Within HSE, a Hf-on-Nb substitution in LaNbO4 (I41/a) (doped with 25% hafnium) (remark: doubtful: this method may have relaxed the cell to another structure than the given one) is found to have a theoretical largest eigenvalue gap in the neighborhood of the Fermi level of 3.543 eV, a theoretical gap between the highest occupied and lowest unoccupied levels of 0.998 eV, a total magnetic moment per cell of 1 Bohr magnetons and a maximum spin magnetic moment on a single atom of 0.465 Bohr magnetons. Experiment gives undoped LaNbO4 (monoclinic fergusonite, C2/c) a band gap of 4.35 eV (powder, UV-vis diffuse reflectance).
Neutral antisite Ti on the vanadium sublattice (next to 4 Ir and 4 V) in TiV2Ir (F-43m) (simulation box of 32 atoms) was studied in vdW-DF2, where its average DOS within approximately ±0.4 eV of the Fermi level equals 0.913 states/eV per atom.
Within r²SCAN, Hf2Zr7 (P-62m) is found to have a formation energy from the elements of 0.02 eV/atom.
PdAgO2 (P2/m) was studied in B3LYP, where its theoretical electronic band gap equals 1.60 eV.
A neutral I monovacancy in TlMnSbI6 (P312) (27-atom cell, μi = μi(pure element)) was studied in r²SCAN, where its formation enthalpy equals 2.00 eV.
Within vdW-DF3-opt1, the (11-20) Mo4GaGeC2 surface (P-6m2) (7.7 Å thin film) is found to have an average DOS within approximately ±0.2 eV of the Fermi level of 0.618 states/eV per atom.
Within HSE12, a (010) film of BeHg4Te5 (slab thickness of about 9 Å, indexed in the ordered cell, Te atoms nearest the surface replaced with Se) is found to have an ionisation energy of 5.83 eV.
Zr6SnBi2 (P-62m) was studied in r²SCAN, where its average DOS within approximately ±0.2 eV of the Fermi level equals 0.367 states/eV per atom.
Within r²SCAN, MoIr3 (P63/mmc) is found to have a volume per atom of 14.5 A^3/atom. As measured, it has a volume of 14.29 Å³/atom (diffraction).
Within MACE-MPA-0+D3(BJ) (machine-learned potential), CdTiTeO6 (P312) (remark: without LO-TO splitting) is found to have an ω_max(Γ) of 679 cm-1.
Neutral interstitial C in ZrIr2Cu (P4/mmm) (simulation box of 32 atoms) was studied in rev-vdW-DF2, where its average DOS within approximately ±0.4 eV of the Fermi level equals 0.459 states/eV per atom.
Within GGA-PBEsol, a S-on-O substitution (site 2 of 2) in Ba2CaRuO6 (I4/m) (site fraction 1/18) (remark: not the ground state; doubtful) is found to have an average DOS within approximately ±0.4 eV of the Fermi level of 0.412 states/eV per atom, a spin polarization around the Fermi energy of 24.18 %, a total magnetic moment per cell of 2.457 Bohr magnetons and a maximum spin magnetic moment on a single atom of 1.030 Bohr magnetons.
Within r²SCAN, a Ce-on-Gd substitution (site 2 of 3) in B-type Gd2O3 (site fraction 1/12) is found to have a total magnetic moment per cell of 78 Bohr magnetons and a maximum spin magnetic moment on a single atom of 6.757 Bohr magnetons.
Ti2GaGe3 (Pm) was studied in MACE-MPA-0 (machine-learned potential), where its volume per atom equals 16.0 A^3/atom.
Within HSE, Ti3MoCu2 (P4/mmm) (remark: doubtful: it includes the strain energy of another functional's geometry) is found to have a formation energy from the elements of -0.02 eV/atom.
A neutral As-on-Ga antisite in GaAlAsSb (P-4m2) (32-atom cell) was studied in r²SCAN, where its average outward relaxation of the first-neighbor shell around the defect equals 0.124 Å and its maximum atomic displacement in the host lattice equals 0.153 Å.